SevenNet-0 (machine-learned potential) predicts that the Th-Au compound ThAu$_2$ [P6/mmm] (3 GPa) (remark: without LO-TO splitting) has a highest optical phonon frequency at Γ of 126 cm-1.
Tersoff (force field) gives zincblende SiGe (biaxially strained by +1.2% in the (110) plane) a frequency of the lowest Γ-point optical mode (negative values denote imaginary frequencies) of 432.6 cm-1.
GGA-PBE gives SiGe$_3$ [P3m1] (biaxially strained by -0.75% in the (0001) plane) an energy relative to the unstrained structure of 1.404 meV atom⁻¹ and an average in-plane stress (tensile positive) of -1.328 GPa.
PBE+D3 gives Cd$_4$S$_3$Se [C2/m] (-1.5% biaxial strain parallel to (001), zero out-of-plane strain) a mean density of states in a window of roughly ±0.2 eV centred on E$_F$ of 0.061 states/eV per atom.
GGA-PBEsol predicts that the ruthenium iridium nickel silicide RuIr$_3$Ni$_2$Si$_3$ [P3m1] has an E$_{form}$ of -0.2 eV atom⁻¹.
HSE predicts that MoSSe [P$\bar{3}$m1] has a theoretical band gap E$_g$ of 1.1 eV. As measured, MoSSe (P3m1) has an optical gap of 1.68 eV (film, 1 layer, photoluminescence).
SevenNet-0 (machine-learned potential) predicts that GaAlAsSb [Pmm2] has a frequency of the lowest Γ-point optical mode (negative values denote imaginary frequencies) of 78.40 cm-1.
GGA-PBE gives Mg$_2$Zn$_2$S$_2$SeTe [P1] (biaxially strained by -2% in the (001) plane) a theoretical band gap E$_g$ of 1.7 eV.
r²SCAN predicts that the tungsten molybdenum nitride WMoN$_2$ [P6$_3$/mmc] (biaxially strained by -1.5% in the (0001) plane) has a mean density of states in a window of roughly ±0.2 eV centred on E$_F$ of 0.300 states/eV per atom and an average in-plane stress (tensile positive) of -12.64 GPa.
r²SCAN gives aluminum antimonide [R$\bar{3}$m] a unit cell dimension a of 3.253 angstrom, a c of 14.78 angstrom, a density of 5.470 g/cm3 and a mean nearest-neighbour (NN) spacing of 3.098 angstrom. Experimentally, AlSb (zincblende, F-43m) has a density of 4.22 g/cm³.
HSE03 predicts that MoSeTe [P$\bar{6}$m2] (biaxially strained by +2.4% in the (0001) plane) has a theoretical band gap E$_g$ of 0.5 eV.
SevenNet-0 (machine-learned potential) gives Pb$_2$Si$_2$CGe$_3$ [Pm] a K$_0$ of 49 GPa.